{"compound": "monoclinic SnSSe", "space_group": "P2₁/m", "system": "sheet, 2-layer slab", "method": "r²SCAN+D3(BJ)", "ionization potential [eV]": 6.40}
{"compound": "GST124", "system": "neutral vacant Te site (next to 6 Sb) in a sheet, calculated in a cell of 28 atoms", "method": "HSE06@PBE", "remark": "doubtful: the step to a band edge, which was taken from another method's bands, may not hold here", "ionization potential [eV]": 4.76}
{"compound": "rhombohedral SnGe₃(112̄0) slab", "space_group": "R3m", "system": "8.3 Å film with H-terminated surfaces", "method": "GGA-PBEsol", "ionization potential [eV]": 4.45}
{"compound": "titania(B)", "system": "(001)-oriented surface, 12.5 Å slab", "method": "GGA-PBE", "ionization potential [eV]": 6.90, "lab value": "TiO2 (P42/mnm): ionisation energy 7.36 eV (single crystal, (001) face, photoelectron spectroscopy)"}
{"compound": "trigonal VSiC₂(112̄0) slab", "space_group": "P3m1", "system": "7.8 Å slab", "method": "r²SCAN", "ionization potential [eV]": 4.46}
{"compound": "PbCl2-type thorium(IV) sulfide(001) slab", "system": "8.6 Å slab", "method": "PBE0", "ionization potential [eV]": 7.74}
{"compound": "silicon dioxide", "system": "(0001) film, approx. thickness 9 Å, S instead of the outermost O", "method": "GGA-PBE", "ionization potential [eV]": 7.13}
{"compound": "GaAlAsSb", "space_group": "P3m1", "system": "(11-20) surface, 8.5 Å film", "method": "LDA", "ionization potential [eV]": 5.28}